{"compound": "lanthanum gallate (LaGaO₃)", "space_group": "Imma", "method": "hybrid DFT (HSE06)", "computed band gap [eV]": 4.87, "observed": "LaGaO3 (orthorhombic perovskite, Pnma): band gap 4.4 eV"}
{"compound": "BiSbS₃", "system": "free-standing 2D crystal", "method": "DFT-PBE", "computed band gap [eV]": 0.87}
{"compound": "PdAu3Sn2", "space_group": "C2/m", "method": "DFT-PBE", "computed band gap [eV]": 0.00}
{"compound": "palladium(II) sulfide (PdS)", "space_group": "P4₂/mmc", "method": "hybrid DFT (HSE06)", "computed band gap [eV]": 0.98, "observed": "PdS (P42/m): band gap 1.6 eV"}
{"compound": "CuAu-ordered Al₀.₅Ga₀.₅As", "space_group": "P4̄m2", "method": "hybrid DFT (HSE06)", "computed band gap [eV]": 1.52}
{"compound": "Sc₂GaN₃", "space_group": "Immm", "method": "DFT-PBE", "computed band gap [eV]": 0.87}
{"compound": "NbMo₃Se₈", "space_group": "Pmm2", "system": "(001) plane strained biaxially by -0.75%", "method": "r2SCAN+D3(BJ)", "computed band gap [eV]": 0.00}
{"compound": "epsilon-Cu₃Sn", "space_group": "Pmmn", "system": "-3% uniaxial strain parallel to [001]", "method": "DFT-PBEsol", "computed band gap [eV]": 0.00, "observed": "unstrained Cu3Sn (Cmcm): band gap 0 eV (metallic, no gap)"}
{"compound": "vacancy-ordered double perovskite rubidium hexachlorostannate", "system": "-1.5% uniaxial strain parallel to [110]", "method": "AM05", "computed band gap [eV]": 2.26, "observed": "unstrained Rb2SnCl6 (Fm-3m): optical gap 4.42 eV (powder, diffuse reflectance)"}
{"compound": "Ag₄InBi", "space_group": "R3", "method": "DFT-PBE", "computed band gap [eV]": 0.00}
{"compound": "STO (SrTiO₃)", "space_group": "P4mm", "system": "under 6 GPa pressure", "method": "HSEsol", "computed band gap [eV]": 3.29, "observed": "SrTiO3 (cubic perovskite, Pm-3m) at ambient pressure: band gap 3.2 eV"}
{"compound": "scandium orthophosphate (ScPO₄)", "space_group": "I4̄", "method": "DFT (LDA)", "computed band gap [eV]": 5.15, "observed": "ScPO4 (I41/amd): optical gap 7.5 eV (powder, exciton peak in VUV luminescence excitation spectrum)"}
{"compound": "HfSn₂SSe₅", "system": "free-standing 2D crystal, uniaxial strain of +1% parallel to the shortest primitive vector", "method": "HSE06@PBE", "computed band gap [eV]": 1.08}
{"compound": "zirconium(IV) sulfide (ZrS₂)", "space_group": "P4₂/nmc", "method": "LDA (VWN)", "computed band gap [eV]": 0.66, "observed": "ZrS2 (P-3m1): band gap 1.7 eV"}
{"compound": "ordered PdNiGe₀.₅Si₁.₅", "space_group": "Pm", "system": "(010) plane strained biaxially by -0.75%", "method": "TPSS", "computed band gap [eV]": 0.00}
{"compound": "ordered Ge₀.₅Sn₁.₅SiN₄", "space_group": "C2", "method": "HSE06@PBE", "computed band gap [eV]": 2.35}